ordered In₀.₅Ga₀.₅S₀.₅Se₀.₅ [C2/m], Ge_Ga, 1 in 6 / LDA (remark: doubtful: the moment doesn't fit the electron count, so bands are partly filled on this k-mesh) / theoretical largest gap near EF: 0.421 eV / theoretical electronic gap between occupied and empty levels: 0.000 eV
CsKCdSn [Amm2], neutral Csᵢ, 32-atom cell / rev-vdW-DF2 / theoretical largest gap near EF: 0.260 eV / theoretical electronic gap between occupied and empty levels: 0.000 eV
Sr₂LaNbN₄ [Pmn2₁], neutral V_N (site 2 of 3), 32-atom cell / HSE06 / theoretical largest gap near EF: 0.960 eV / theoretical electronic gap between occupied and empty levels: 0.371 eV / total spin magnetic moment of the cell: 1 Bohr magnetons / highest spin magnetic moment among all atomic sites: 0.074 Bohr magnetons
BiInS₃ [Pnma] / Hartree-Fock / theoretical largest gap near EF: 7.637 eV / theoretical electronic gap between occupied and empty levels: 7.637 eV; vs observed: BiInS3 (Pnma): band gap 1.3 eV (film, 500 nm, optical absorption)
YAgZrS₄ [Imma] / r2SCAN+D3(BJ)-ATM / theoretical largest gap near EF: 0.858 eV / theoretical electronic gap between occupied and empty levels: 0.858 eV
RaSrNiWO6 [F-43m] / HSE06 (remark: not the ground state) / theoretical largest gap near EF: 4.215 eV / theoretical electronic gap between occupied and empty levels: 4.215 eV / highest spin magnetic moment among all atomic sites: 1.778 Bohr magnetons
Cd6HgTe7 [P1] / r²SCAN / theoretical largest gap near EF: 0.877 eV / theoretical electronic gap between occupied and empty levels: 0.877 eV
2H-AgAlO₂ / HSE06 / theoretical largest gap near EF: 2.925 eV / theoretical electronic gap between occupied and empty levels: 2.925 eV; vs observed: AgAlO2 (β, cristobalite type): band gap 2.95 eV
Ba₂LaTaO₆ [R3̄] / DSH / theoretical largest gap near EF: 6.184 eV / theoretical electronic gap between occupied and empty levels: 6.184 eV
antifluorite Mg2Ge [Fm-3m] / DD-r2SCANH / theoretical largest gap near EF: 0.690 eV / theoretical electronic gap between occupied and empty levels: 0.690 eV; vs observed: band gap 0.54 eV (polycrystal)
Rb2CaCl2I2 [I4/mmm], neutral Cl vacancy, 35-atom cell / DD-r2SCANH / theoretical largest gap near EF: 3.496 eV / theoretical electronic gap between occupied and empty levels: 2.626 eV / total spin magnetic moment of the cell: 1 Bohr magnetons / highest spin magnetic moment among all atomic sites: 0.037 Bohr magnetons
Mg₃Ga₂SnO₈ [Cm], neutral Snᵢ, 28-atom cell / r²SCAN / theoretical largest gap near EF: 0.968 eV / theoretical electronic gap between occupied and empty levels: 0.968 eV
SiCl₂ [Pnma], As_Si, 1 in 8 / HSE06+D3(BJ) (remark: doubtful) / theoretical largest gap near EF: 1.702 eV / total spin magnetic moment of the cell: 0.000 Bohr magnetons / highest spin magnetic moment among all atomic sites: 0.000 Bohr magnetons
half-Heusler ScNiSb [F-43m], Hf substituting for Sc, 25% Hf / r²SCAN / theoretical largest gap near EF: 0.517 eV / theoretical electronic gap between occupied and empty levels: 0.000 eV; vs observed: undoped ScNiSb (F-43m): band gap 0.38 eV (Arrhenius fit of resistivity)
LiSr₄B₃N₆ [Im3̄m] / r2SCAN+SOC / theoretical largest gap near EF: 2.576 eV / theoretical electronic gap between occupied and empty levels: 2.576 eV
Ca₄LuB₃O₁₀ [Cm], Si_B (site 2 of 2), 1 in 6 / HSE06 (remark: doubtful: the cell isn't fully relaxed) / theoretical largest gap near EF: 3.951 eV / theoretical electronic gap between occupied and empty levels: 1.746 eV / total spin magnetic moment of the cell: 1 Bohr magnetons / highest spin magnetic moment among all atomic sites: 0.100 Bohr magnetons
CdI2-type SiS₂, vanadium at the Si position, 1 in 9 / HSE06+D3(BJ) (remark: doubtful) / theoretical largest gap near EF: 0.870 eV
Ca₃Fe₃Si₂SbO₁₄ [P321], neutral V_Si, 46-atom cell / HSE06 (remark: not the ground state; doubtful) / theoretical largest gap near EF: 1.680 eV / theoretical electronic gap between occupied and empty levels: 1.680 eV / total spin magnetic moment of the cell: 26 Bohr magnetons / highest spin magnetic moment among all atomic sites: 4.180 Bohr magnetons
ordered Sn₀.₂₅Ge₀.₇₅Se₀.₂₅Te₀.₇₅ [Pm], neutral V_Ge (site 2 of 3), 32-atom cell / HSE06 / theoretical largest gap near EF: 0.405 eV / theoretical electronic gap between occupied and empty levels: 0.000 eV
γ-MnP₄ / SCAN0 / theoretical largest gap near EF: 2.751 eV / theoretical electronic gap between occupied and empty levels: 2.751 eV; vs observed: MnP4 (monoclinic 8-layer (8L), C2/c): band gap 0.28 eV (single crystal, thermal gap, twice the resistivity activation energy, resistivity vs temperature)
cubic perovskite SrSiO₃ / TPSSh / theoretical largest gap near EF: 4.166 eV / theoretical electronic gap between occupied and empty levels: 4.166 eV
FrK₂F₃ [P3̄m1] / HSE12s / theoretical largest gap near EF: 7.552 eV / theoretical electronic gap between occupied and empty levels: 7.552 eV / arithmetic mean of the Voigt and Reuss shear moduli: 15.27 GPa / VRH-averaged elastic modulus E: 39.41 GPa / C11: 51.88 GPa / C12: 21.31 GPa
M-type YTaO₄, Nb_Y, 1 in 4 / HSE06 / theoretical largest gap near EF: 3.059 eV / theoretical electronic gap between occupied and empty levels: 1.897 eV / total spin magnetic moment of the cell: 2 Bohr magnetons / highest spin magnetic moment among all atomic sites: 1.256 Bohr magnetons; vs observed: undoped YTaO4 (C2/c): optical gap 5.0 eV (single crystal, absorption edge from Tauc plots of polarized transmittance)
Zr₂TiSn₂Se₁₀ [C2/m], neutral Ti_Zr, 30-atom cell / HSE06+D3(BJ) / theoretical largest gap near EF: 0.727 eV / theoretical electronic gap between occupied and empty levels: 0.727 eV